CrPt6Cu in Fm-3m | r2SCAN meta-GGA | D(E) averaged from about 0.2 eV below to about 0.2 eV above E_F: 1.142 states/eV per atom | spin polarization ratio near the Fermi energy: 11.25 % | maximum atom-resolved spin moment: 2.943 μB
tetragonal V7Rh in No. 139 | DFT-LDA | D(E) averaged from about 0.2 eV below to about 0.2 eV above E_F: 0.866 states/eV per atom
tetragonal Ca2Zn5Al2 in No. 123, on the lattice of Ca2Ag5Al2 | PBEsol+SOC (remark: doubtful) | D(E) averaged from about 0.2 eV below to about 0.2 eV above E_F: 0.424 states/eV per atom
Hf3Ge2 in P4/mbm, -1.2% biaxial strain in the (001) plane | SG4 | D(E) averaged from about 0.2 eV below to about 0.2 eV above E_F: 0.680 states/eV per atom | E_strain: 4.410 meV atom⁻¹ | avg. in-plane stress (+ = tension): -2.912 GPa
CoPtPd2 in I-4m2 | TM | D(E) averaged from about 0.2 eV below to about 0.2 eV above E_F: 1.117 states/eV per atom | Fermi-surface average of v_F: 3.039 10⁵ m/s | spin polarization ratio near the Fermi energy: -42.17 % | maximum atom-resolved spin moment: 2.123 μB
HfFe5 in F-43m, +2% biaxial strain in the (001) plane, other dimensions held | r2SCAN meta-GGA | D(E) averaged from about 0.2 eV below to about 0.2 eV above E_F: 0.358 states/eV per atom | spin polarization ratio near the Fermi energy: -16.23 % | maximum atom-resolved spin moment: 3.075 μB | orbital magnetic moment of the most magnetic element: 0.045 μB | E_strain: 12.28 meV atom⁻¹ | avg. in-plane stress (+ = tension): 6.993 GPa
tetragonal CoIr4Zn in No. 123 | HSE06 hybrid DFT | D(E) averaged from about 0.2 eV below to about 0.2 eV above E_F: 0.523 states/eV per atom | spin polarization ratio near the Fermi energy: 3.11 % | maximum atom-resolved spin moment: 2.174 μB
tetragonal Nb5WCo4 in No. 123 | DFT-LDA | D(E) averaged from about 0.2 eV below to about 0.2 eV above E_F: 1.071 states/eV per atom
orthorhombic Sr2PdAuIn4 in No. 38 | vdW-DF3-opt1 | D(E) averaged from about 0.2 eV below to about 0.2 eV above E_F: 0.431 states/eV per atom
In5AsSb4 in R-3m | rSCAN | D(E) averaged from about 0.2 eV below to about 0.2 eV above E_F: 0.609 states/eV per atom
NiAs-type aluminum monophosphide in No. 194 | HSE06 hybrid DFT | D(E) averaged from about 0.2 eV below to about 0.2 eV above E_F: 0.089 states/eV per atom
D03-ordered triiron aluminide, +2% biaxial strain in the (111) plane, other dimensions held | GGA-PBEsol | D(E) averaged from about 0.2 eV below to about 0.2 eV above E_F: 0.912 states/eV per atom | Fermi-surface average of v_F: 2.424 10⁵ m/s | spin polarization ratio near the Fermi energy: -49.46 % | maximum atom-resolved spin moment: 2.364 μB | magnetocrystalline anisotropy K per atom (K > 0 for an easy axis): -0.023 meV atom⁻¹ | MCA energy density (+ easy axis, − easy plane): -0.311 MJ/m³ [experiment: unstrained Fe3Al (D03, Fm-3m): magnetic anisotropy constant = -0.008 MJ/m³ (300 K, ordered); unstrained Fe3Al (Fm-3m): ordered moment = 1.46 μB (for Fe, Fe II site, average)]
hexagonal WC in P-6m2, -1.5% biaxial strain in the (11-20) plane | r2SCAN+SOC | D(E) averaged from about 0.2 eV below to about 0.2 eV above E_F: 0.137 states/eV per atom | E_strain: 13.81 meV atom⁻¹ | avg. in-plane stress (+ = tension): -14.23 GPa
TaCo2Al in Fm-3m, -0.5% biaxial strain in the (001) plane | MVS | D(E) averaged from about 0.2 eV below to about 0.2 eV above E_F: 0.206 states/eV per atom | Fermi-surface average of v_F: 4.491 10⁵ m/s | spin polarization ratio near the Fermi energy: 99.16 % | maximum atom-resolved spin moment: 1.178 μB [experiment: unstrained TaCo2Al (Fm-3m): ordered moment = 0.75 μB (for Co)]
monoclinic MnReB8 in No. 10 | SCAN+rVV10 | D(E) averaged from about 0.2 eV below to about 0.2 eV above E_F: 0.203 states/eV per atom | spin polarization ratio near the Fermi energy: -0.77 % | maximum atom-resolved spin moment: 0.863 μB
orthorhombic HfIrCu in No. 63 | GGA-PBEsol | D(E) averaged from about 0.2 eV below to about 0.2 eV above E_F: 0.574 states/eV per atom | G_H: 72.99 GPa | modulus of elasticity (Hill average): 195.4 GPa | Poisson's ratio (Hill): 0.338 | longitudinal sound velocity v_l (polycrystalline): 4.431 km/s | v_t (polycrystal): 2.191 km/s